Computed values

With HSE06, we obtain for WVTe4 (Amm2) a calculated E_g of 0.20 eV.

Calculations on ScHgZnAl (F-43m) (fixed ScAgZnAl cell) with WC yield a calculated E_g of 0.00 eV.

Calculations on TlClBr2 (P1) with r²SCAN+D4+SOC yield a calculated E_g of 1.87 eV.

Calculations on CdLa3O (Pm-3m) (+2% strain along [110], no Poisson relaxation) with optB88-vdW yield a calculated E_g of 0.00 eV.

Calculations on ZrPtPd2 (Cmcm) with HISS yield a calculated E_g of 0.00 eV.

Calculations on Ti4Co3Cu (Pmmm) with MVS yield a calculated E_g of 0.00 eV.

Calculations on Hg5S3Te2 (I-4m2) (fixed Cd5S3Te2 cell) with HSE06 yield a calculated E_g of 0.00 eV.

Calculations on MgGa2SiN4 (I-42m) (+3% equibiaxial strain in (001)) with evGW@r²SCAN yield a calculated E_g of 4.58 eV.

Calculations on Ag2HgSnS2Te2 (Fmm2) with r²SCAN+D3(BJ) yield a calculated E_g of 0.00 eV.

Calculations on LuSF (Cmcm) with DD-RSH-CAM+SOC yield a calculated E_g of 3.94 eV.

Calculations on TaRuIrCo (Pmmm) with HISS+SOC yield a calculated E_g of 0.00 eV.

With RS-DDH, we obtain for Be2Si2N3Sb (C2) a calculated E_g of 2.54 eV.

Calculations on rock-salt ScSe (Fm-3m) (+1% biaxial strain in the (001) plane) with PBEsol yield a calculated E_g of 0.00 eV.

Calculations on CaMgSe2 (R-3m) with r²SCANh yield a calculated E_g of 3.47 eV.

Calculations on Ga2AlNP2 (I-4m2) (-3.6% equibiaxial strain in (001)) with MN15-L yield a calculated E_g of 0.74 eV.

Calculations on Ti2RuAl3 (P3m1) with rSCAN yield a calculated E_g of 0.00 eV.

Calculations on LiAgGa2S4 (I-42m) with evGW0@r²SCAN yield a calculated E_g of 3.02 eV.

With WC, we obtain for Zr2PdSi2 (P4/mbm) a calculated E_g of 0.00 eV.

With LAK, we obtain for Nb6PtAu (Pm-3) a calculated E_g of 0.00 eV.

Calculations on K2MgBrClI2 (Immm) with TASK yield a calculated E_g of 6.07 eV.

Calculations on AuInTe2 (P1) (-1.6% biaxial strain in the (001) plane) with DSH yield a calculated E_g of 1.57 eV.

When ScBa2TaO6 (Fm-3m) is measured, the band gap is 4.66 eV (powder, diffuse reflectance). With sX-LDA, we obtain for ScBa2TaO6 (Amm2) a calculated E_g of 2.39 eV.

With HSEsol, we obtain for RbBaBi (P6_3/mmc) (fixed RbBaSb cell) a calculated E_g of 0.60 eV.

Calculations on BaFI (P-6m2) with r2SCAN yield a calculated E_g of 4.12 eV.

Experiment gives Cu2ZnSiSe4 (wurtz-stannite, Pmn21) a band gap of 2.2 eV (300 K, indirect). Calculations on Cu2ZnSiSe4 (I-42m) with sX-LDA yield a calculated E_g of 1.83 eV.

With HSE06, we obtain for Zr3TiV2C6 (P3m1) (on the lattice of Ta3TiV2C6) a calculated E_g of 0.00 eV.

Calculations on NbRh7 (Fm-3m) with OFR2 yield a calculated E_g of 0.00 eV.

Calculations on Ca2MgSe3 (Cc) with HSE06 yield a calculated E_g of 3.86 eV.

Calculations on ScPd4ZnGa2 (P4/mmm) with rev-vdW-DF2 yield a calculated E_g of 0.00 eV.

Calculations on Al2CS (P-4m2) with vdW-DF2 yield a calculated E_g of 0.85 eV.

As measured, unstrained Sr2Sb2O2S3 (P21/c) has a band gap of 2.44 eV (powder, diffuse reflectance). Calculations on Sr2Sb2O2S3 (C2/m) (biaxially strained by +2.4% in the (001) plane, cell otherwise fixed) with HSE06 yield a calculated E_g of 1.64 eV.

With MS0, we obtain for InAlBP3 (P3m1) a calculated E_g of 0.80 eV.